DFT results

| compound | symmetry | system | functional | remark | result | lab value |
|---|---|---|---|---|---|---|
| tetragonal Zn2SeTe | P-4m2 | at 4 GPa | PET-MAD-S 1.6 (machine-learned potential) | - | volume 24 Å³/atom | - |
| rhombohedral B2AsSb | R3m | -1.5% uniaxial strain along [0001] | LDA | - | electron effective mass 0.30 m_e | - |
| rock-salt scandium arsenide | Fm-3m | - | LDA | - | Poisson's ratio (Hill average) 0.248; longitudinal speed of sound in a polycrystal 5.906 km/s; transverse speed of sound in a polycrystal 3.421 km/s; elastic Debye temperature 422.0 K | - |
| LiGaSb | P63/mmc | - | PET-OMAD-S (machine-learned potential) | - | formation energy -0.2 eV/atom | - |
| B11 TiAg | P4/nmm | - | vdW-DF-C09 | doubtful | mean Fermi velocity 3.830 10⁵ m/s | - |
| sphalerite (zinc sulfide) | - | at 2.5 GPa | PBEsol | - | elastic constant C44 48.58 GPa; Poisson's ratio (Hill average) 0.333; longitudinal speed of sound in a polycrystal 5.604 km/s; transverse speed of sound in a polycrystal 2.804 km/s; elastic Debye temperature 353.4 K | ZnS (F-43m) at ambient pressure: Poisson's ratio 0.28 (Cleartran grade); ZnS (cubic, F-43m) at ambient pressure: C44 46 GPa; ZnS (sphalerite, F-43m) at ambient pressure: longitudinal speed of sound 5.38 km/s (isotropic polycrystalline average), transverse speed of sound 2.56 km/s (mean value for mineral); ZnS (zincblende, F-43m) at ambient pressure: Debye temperature 315 K |
| hexagonal AuIn2Sn | P-6m2 | - | PBEsol | - | formation energy 0.0 eV/atom | - |
| rutile germanium dioxide | - | - | PBEsol | - | density 6.144 g/cm³; mean distance to the nearest neighbour 1.885 Å; lattice constant a 4.426 Å; lattice constant c 2.887 Å; mean distance from the Ge site to its 6 nearest neighbours 1.896 Å | density 6.239 g/cm³ (α, tetragonal, 293 K), a = 4.396 Å (298 K, X-ray powder diffraction) |
| trigonal Nb4Al2CN | P-3m1 | - | PBEsol | - | density of states within about 0.2 eV of the Fermi level 0.399 states/eV per atom; shear modulus (Hill average) 102.7 GPa; Young's modulus (Hill average) 259.2 GPa; elastic constant C11 286.1 GPa; elastic constant C12 74.52 GPa; elastic constant C13 162.3 GPa | - |
| rock-salt PbSe | Fm-3m | - | LDA | - | shear modulus (Hill average) 31.56 GPa; Young's modulus (Hill average) 80.07 GPa; elastic constant C11 147.7 GPa; elastic constant C12 12.63 GPa; elastic constant C44 17.91 GPa; Poisson's ratio (Hill average) 0.269 | shear modulus 25.3 GPa (300 K, from measured sound speeds, ultrasonic pulse-echo), Young's modulus 64.8 GPa, C11 124 GPa (cubic), C12 19 GPa (300 K), C44 15.53 GPa (cubic, single crystal, 298 K), Poisson's ratio 0.29 (rock salt, ultrasonic sound velocity) |
| NbPd2 | Immm | - | PBEsol | - | density 11.11 g/cm³; mean distance to the nearest neighbour 2.776 Å; lattice constant a 2.799 Å; lattice constant b 3.916 Å; lattice constant c 8.340 Å; mean distance from the Nb site to its 12 nearest neighbours 2.782 Å | - |
| Ti2AlC MAX phase | P6_3/mmc | at 15 GPa | PBE | - | density of states within about 0.2 eV of the Fermi level 0.350 states/eV per atom | - |
| trigonal PtRh | P-3m1 | - | PBEsol | - | density 17.22 g/cm³; mean distance to the nearest neighbour 2.673 Å; lattice constant a 2.707 Å; lattice constant c 9.059 Å; mean distance from the Pt site to its 12 nearest neighbours 2.756 Å | - |
| 4H-Ag | P63/mmc | - | PBEsol | without LO-TO splitting | highest zone-center phonon 176 cm-1 | - |
| Sc3BTl | Pm-3m | - | optB88-vdW | - | density of states within about 0.2 eV of the Fermi level 1.026 states/eV per atom | - |
| antifluorite sodium telluride | - | +1.6% uniaxial strain along [110] | PBEsol | - | bulk modulus 20 GPa | - |